PBEsol predicts that Ge1 N8 Si2 Sn3 [Cm, monoclinic] (remark: doubtful) has a static k value of 20.5.
PBEsol+DMFT gives S3 Se1 V1 Zr1 [Pm, monoclinic] (under uniaxial strain of +0.75% in the [010] direction) a maximum PM-phase persistent d-shell moment of 1.025 μ_B, a maximum instantaneous local moment of a d shell of 1.950 μ_B and a ratio of the quasiparticle effective mass to the band mass of 1.863.
HSE06 gives Ge1 Si3 Sn6 [R3m, rhombohedral] a DOS within ~0.2 eV of E$_F$ of 0.059 states/eV per atom.
PBEsol predicts that Cd2 N1 [Pbcn, orthorhombic] has a DOS within ~0.4 eV of E$_F$ of 0.357 states/eV per atom.
BEEF-vdW gives famatinite-type In$_3$GaAs$_4$ [I$\bar{4}$2m, tetragonal] (under uniaxial strain of -1.5% in the [001] direction) a volume of 28.5 Å³/atom.
PET-OMAD-S (machine-learned potential) gives Au2 Ga2 Pd3 [C2/m, monoclinic] a G$_{VRH}$ of 24.67 GPa, a VRH-averaged elastic modulus E of 69.95 GPa, a Poisson's ratio from the Hill-averaged bulk and shear moduli of 0.418, a polycrystalline longitudinal elastic wave velocity v$_l$ of 3.668 km/s, a S-wave velocity of the polycrystalline material of 1.377 km/s and a θ$_D$^el of 186.4 K.
r2SCAN+rVV10 gives As2 C2 Nb1 Ta5 [Amm2, orthorhombic] (remark: doubtful: it includes the strain energy of another functional's geometry) a heat of formation of -0.58 eV per atom.
PBEsol+SOC gives Co2 Hf1 In2 Ir2 Zr1 [P$\bar{4}$m2, tetragonal] a DOS within ~0.2 eV of E$_F$ of 0.390 states/eV per atom, a largest atomic spin magnetic moment of 0.966 μ_B and a largest orbital moment magnitude on any atom of 0.026 μ_B.
SCAN+rVV10 predicts that O1 Sn1 [Pca2$_1$, orthorhombic] (uniaxial strain ∥ [100]: +3%, transverse dimensions constant) has a hole effective mass m$_h$* harmonically averaged over directions of 0.852 mₑ, an optical transition energy (median) of 4.526 eV, an energy difference ΔE with respect to the unstrained lattice of 1.778 meV per atom and a σ (uniaxial, tension positive) of 1.454 GPa.
Experiment gives unstrained Mg2SnO4 (Fd-3m) a density of 4.74 g/cm³. r²SCAN predicts that Mg2SnO4 [C2/m] (+0.75% uniaxial strain along [100]) has a cell parameter a of 10.89 Å, a cell parameter along the b axis of 3.166 Å, a cell parameter along the c axis of 5.127 Å, a density of 4.790 g/cm^3, a mean NN distance of 1.971 Å and a smallest first-neighbour distance of oxygen of 1.959 Å.
PBEsol gives Au1 Hg1 S1 [Cmcm, orthorhombic] a volume of 24.3 Å³/atom.
evGW@r2SCAN gives Al6 As2 P1 Sb3 [Cm, monoclinic] a theoretical direct band gap of 1.533 eV.
PET-OMat-S+D3(BJ) (machine-learned potential) predicts that Be3 Mg3 Se5 Te1 [P3m1, trigonal] has a heat of formation of -0.85 eV per atom.
PET-OMat-S (machine-learned potential) gives Cd5 S7 Te1 Zn3 [Cm, monoclinic] a volume of 24.9 Å³/atom.
vdW-DF2 predicts that C$_{22}$H$_{18}$B$_2$ [P2$_1$/c, monoclinic] (P = 8 GPa) has a theoretical direct band gap of 1.884 eV.
PBEsol predicts that Cs1 Ir2 Rb3 Sb4 [Amm2, orthorhombic] has a volume of 37.8 Å³/atom.
PET-MAD-S 1.6 (machine-learned potential) predicts that Cu6 Ta1 Ti2 [P6/mmm, hexagonal] has a G$_{VRH}$ of 46.77 GPa, a VRH-averaged elastic modulus E of 126.0 GPa, an elastic stiffness coefficient c$_{11}$ of 243.5 GPa, an elastic stiffness coefficient c$_{12}$ of 97.69 GPa, an elastic stiffness coefficient c$_{13}$ of 83.42 GPa and an elastic stiffness coefficient c$_{33}$ of 224.8 GPa.
HSE06 gives Al4 As3 In2 N3 [P3m1, trigonal] (at the lattice parameters of Ga$_2$Al$_4$N$_3$As$_3$) a DOS within ~0.4 eV of E$_F$ of 0.049 states/eV per atom.
PBEsol gives Al1 Fe2 Zn1 [I4/mmm, tetragonal] (ISPIN = 1) a DOS within ~0.4 eV of E$_F$ of 1.535 states/eV per atom and an energy difference E − E(FM start) of 284.0 meV per Fe atom.
HSE06 gives Cd1 Mg2 O4 Zn1 [P3m1, trigonal] (+2.4% (0001) biaxial strain) a theoretical energy band gap of 2.26 eV.
vdW-DF2 gives KPH [P1] (-1.5% uniaxial strain along [100]) (remark: doubtful) a hole effective mass m$_h$* harmonically averaged over directions of 1.668 mₑ.
In experiments on unstrained YCuO2 (3-layer polytype, R-3m), a = 3.53, c = 17.13 Å (powder). HSE06 gives delafossite YCuO2 [R-3m] (+1.2% biaxial strain in the (10-10) plane) a cell parameter a of 3.507 Å, a cell parameter along the c axis of 17.32 Å, a density of 4.926 g/cm^3, a mean NN distance of 1.950 Å, a smallest first-neighbour distance of oxygen of 1.841 Å and a longest center-to-vertex distance in the O coordination polyhedron of 1.841 Å.
DD-RSH-CAM predicts that Au1 Cs2 P1 [Cmcm, orthorhombic] has a theoretical direct band gap of 1.742 eV.
HLE16 gives In2 O6 Sr3 [I4/mmm, tetragonal] a mean clamped-ion dielectric constant of 3.446, a static refractive index n(0) averaged over directions of 1.856 and a n$_e$ − n$_o$ of -0.056.
HSE06 predicts that Co1 Cu3 Sn4 [P$\bar{3}$m1, trigonal] has a theoretical energy band gap of 0.00 eV.
M06-SX predicts that C2H2BClF3N [P-1] (at 1 GPa) (remark: doubtful) has a conduction-band effective mass of 5.55 mₑ.
HSE06 predicts that CsCl-type PtTi (P = 16 GPa) has a theoretical energy band gap of 0.00 eV.
rMS-RPBEl predicts that C7 Cr3 Ta4 [R3, rhombohedral] (↑↑↓) has a net magnetic moment μ of 0.14 Bohr magnetons per atom.
Experiment gives unstrained La1 Ni1 O3 (R-3c) a volume of 11.25 Å³/atom (diffraction). PBEsol gives La1 Ni1 O3 [Imma, orthorhombic] (-4.5% (001) biaxial strain) a volume of 10.4 Å³/atom.
r²SCAN predicts that Cs2Ba2STe2 [C2/m] has an average distance from the Ba site to its first coordination shell of 2.982 Å.
r²SCAN predicts that Mo1 Te6 V2 [C2/m, monoclinic] (under uniaxial strain of +1.5% in the [100] direction) has a DOS within ~0.2 eV of E$_F$ of 0.347 states/eV per atom.
LDA predicts that C6 Ta3 Ti2 W1 [P$\bar{3}$m1, trigonal] (under uniaxial strain of +1% in the [11$\bar{2}$0] direction) has a theoretical energy band gap of 0.00 eV.